{"formula": "V₃Cu₂", "sg": "#139", "case": "at 4 gigapascals", "xc": "GGA-PBEsol", "average DOS within approximately ±0.2 eV of the Fermi level [states/eV per atom]": 0.718}
{"formula": "DyIrSi₃", "sg": "#107", "case": "+2% [100] uniaxial strain, lateral dimensions fixed", "xc": "PBEsol+SOC", "average DOS within approximately ±0.2 eV of the Fermi level [states/eV per atom]": 1.563, "largest on-site spin moment [Bohr magnetons]": 4.496, "largest single-atom μ_orb (magnitude) [Bohr magnetons]": 2.867, "observed": "unstrained DyIrSi3 (I4mm): ordered moment 8.7 μB (for Dy, average moment, incommensurate modulated structure, 161Dy Mossbauer)"}
{"formula": "ZrWNb₂", "sg": "#225", "case": "in the unit cell of ZrWMo₂", "xc": "rSCAN", "average DOS within approximately ±0.2 eV of the Fermi level [states/eV per atom]": 1.204, "mean Fermi speed [10⁵ m/s]": 5.351}
{"formula": "Ca₄Zn", "sg": "#87", "xc": "r²SCAN", "average DOS within approximately ±0.2 eV of the Fermi level [states/eV per atom]": 0.866}
{"formula": "CaMn₂P₂", "sg": "#164", "case": "+1.5% [0001] uniaxial strain, lateral dimensions fixed", "xc": "GGA-PBEsol", "average DOS within approximately ±0.2 eV of the Fermi level [states/eV per atom]": 0.659, "spin polarization ratio near the Fermi energy [%]": 16.38, "largest on-site spin moment [Bohr magnetons]": 1.694, "ΔE vs. the undeformed cell [meV/atom]": 1.986, "uniaxial stress (tension positive) [GPa]": 2.630, "observed": "unstrained CaMn2P2 (P-3m1): ordered moment 4.2 μB (single crystal, for Mn, 6 K, single-crystal neutron diffraction)"}
{"formula": "Mg₃ZrPt₄", "sg": "#229", "xc": "MS-PBEl", "average DOS within approximately ±0.2 eV of the Fermi level [states/eV per atom]": 0.535}
{"formula": "TaAlC₂", "sg": "#123", "case": "in the unit cell of HfAlC₂", "xc": "r²SCAN", "average DOS within approximately ±0.2 eV of the Fermi level [states/eV per atom]": 0.225, "mean Fermi speed [10⁵ m/s]": 5.041}
{"formula": "MoRu₅Si₄", "sg": "#123", "xc": "HSE", "remark": "doubtful", "average DOS within approximately ±0.2 eV of the Fermi level [states/eV per atom]": 0.212}
{"formula": "LaNiSb₂", "sg": "#129", "xc": "GGA-PBEsol", "average DOS within approximately ±0.2 eV of the Fermi level [states/eV per atom]": 0.676}
{"formula": "La3Cd2", "sg": "I4/mmm", "xc": "r²SCAN", "average DOS within approximately ±0.2 eV of the Fermi level [states/eV per atom]": 1.268}
{"formula": "Mo4CoP", "sg": "I422", "xc": "r²SCAN", "average DOS within approximately ±0.2 eV of the Fermi level [states/eV per atom]": 0.893, "direction-averaged ωp [eV]": 2.743, "ħω_p,ab [eV]": 2.698, "c-axis unscreened plasma energy [eV]": 2.829, "mean ρ0 × λ over crystal directions [10⁻¹⁶ Ω m²]": 16.37, "product of resistivity and electron mean free path in the ab plane [10⁻¹⁶ Ω m²]": 16.75}
{"formula": "TaGe", "sg": "#109", "xc": "PBEsol+SOC", "average DOS within approximately ±0.2 eV of the Fermi level [states/eV per atom]": 0.829, "mean Fermi speed [10⁵ m/s]": 2.257}